Within r2SCAN+D4, Ca2CdS4Zn in P4/mmm is found to have a calculated bandgap energy of 0.00 eV.
AlHfN in P31m was studied in MACE-MPA-0 (machine-learned potential), where its incompressibility equals 172 GPa.
spinel MgO4Rh2 (ε_[001] = -1%, uniaxial) was studied in PBEsol, where its volume equals 11.0 Å^3/atom. Experiment gives unstrained MgO4Rh2 (Fd-3m) a volume of 11.08 Å³/atom (diffraction).
Within PBE, AlO6Sn2Ta in P4/mmm is found to have an E_form of -2.13 eV atom⁻¹.